Simulation summary

Re$_{2}$Ni$_{2}$BeSi (rhenium nickel beryllium silicide) in Cmcm, orthorhombic; r2SCAN; E$_{f}$: -0.39 eV/atom
LiNiVF$_{6}$ (lithium nickel vanadium fluoride) in P4$_{2}$nm, tetragonal; r2SCAN; E$_{f}$: -2.94 eV/atom
La-Sn compound LaSn in P4/mmm, tetragonal; PBE; E$_{f}$: -0.73 eV/atom
FeF4 in P21/c; r2SCANh; E$_{f}$: -2.22 eV/atom
thallium niobate in P4mm, tetragonal; r2SCANh; E$_{f}$: -2.29 eV/atom
Mg3BN3 in P63/m; r2SCAN; E$_{f}$: -1.03 eV/atom
TiCo$_{3}$Si$_{2}$ (titanium cobalt silicide) in P6/mmm, hexagonal; r2SCAN; E$_{f}$: -0.42 eV/atom
Co2NaF8 in P-1; r2SCAN+U; E$_{f}$: -2.12 eV/atom
CsOH·4H$_{2}$O in Amm2, orthorhombic; r2SCAN+rVV10; E$_{f}$: -1.16 eV/atom
K$_{2}$TlSn$_{3}$As$_{3}$ (potassium thallium tin arsenide) in P3m1, trigonal; r2SCAN; E$_{f}$: -0.33 eV/atom
K2GaAlTe4 in I-4; r2SCAN; E$_{f}$: -0.87 eV/atom
Ba$_{2}$PtO$_{2}$ (barium platinum oxide) in I4/m, tetragonal, no spin; HSE06; E$_{f}$: -1.52 eV/atom
sodium metavanadate in R3c, rhombohedral; r2SCAN; E$_{f}$: -2.44 eV/atom; vs measured: NaVO3 (C2/c): formation enthalpy = -1148 kJ/mol (298 K, Barin's thermochemical tables)
Mg-In compound Mg$_{2}$In$_{3}$ in P4/m, tetragonal; r2SCAN; E$_{f}$: -0.10 eV/atom
Tm$_{5}$Al$_{2}$Sb (thulium aluminum antimonide) in Fmmm, orthorhombic; r2SCAN; E$_{f}$: -0.59 eV/atom
MnFe$_{2}$N (manganese iron nitride) in C222$_{1}$, orthorhombic; r2SCAN; E$_{f}$: -0.10 eV/atom
potassium azide in R$\bar{3}$m, rhombohedral; r2SCAN; E$_{f}$: -0.13 eV/atom; vs measured: KN3 (I4/mcm): formation enthalpy = -0.33 kcal/mol, or -0.00358 eV/atom
Tb$_{3}$Ta$_{2}$B$_{10}$ (terbium tantalum boride) in P6/mmm, hexagonal; PBE; E$_{f}$: -0.69 eV/atom
SrPd$_{2}$Cu$_{2}$Si$_{4}$ (strontium palladium copper silicide) in P4$_{2}$mc, tetragonal; r2SCAN; E$_{f}$: -0.34 eV/atom
Tl$_{2}$FeAlO$_{4}$ (thallium iron aluminum oxide) in I$\bar{4}$, tetragonal; r2SCAN+rVV10; E$_{f}$: -1.79 eV/atom
delafossite NbCuN$_{2}$; r2SCAN; E$_{f}$: -0.58 eV/atom
VNiOF$_{5}$ in Pc, monoclinic; r2SCAN+U+rVV10; E$_{f}$: -2.54 eV/atom
Mg-Pd-Al compound MgPdAl in Pnma, orthorhombic; r2SCAN; E$_{f}$: -0.64 eV/atom
Sc-Mg-Au-In compound Sc$_{3}$MgAu$_{2}$In$_{3}$ in P$\bar{6}$2m, hexagonal, no spin; r2SCAN; E$_{f}$: -0.58 eV/atom
ThHfTi$_{2}$O$_{8}$ (thorium hafnium titanium oxide) in I$\bar{4}$, tetragonal; r2SCAN; E$_{f}$: -3.61 eV/atom
LaCuGe (lanthanum copper germanide) in P6$_{3}$/mmc, hexagonal; r2SCAN; E$_{f}$: -0.74 eV/atom
Ta-V-W compound TaVW$_{2}$ in Immm, orthorhombic; r2SCAN; E$_{f}$: -0.06 eV/atom
SrNiC$_{2}$N$_{2}$ in I4$_{1}$/amd, tetragonal; r2SCAN; E$_{f}$: -0.15 eV/atom
Li$_{3}$Fe$_{5}$O$_{8}$ (lithium iron oxide) in C2/m, monoclinic; r2SCAN+U; E$_{f}$: -1.79 eV/atom
LaPCl in C2/m, monoclinic; r2SCAN+rVV10; E$_{f}$: -2.00 eV/atom
La$_{2}$Fe$_{5}$Ge$_{2}$ (lanthanum iron germanide) in R$\bar{3}$m, rhombohedral; r2SCAN; E$_{f}$: -0.08 eV/atom
CsAgO in Cmcm; r2SCAN+rVV10; E$_{f}$: -0.84 eV/atom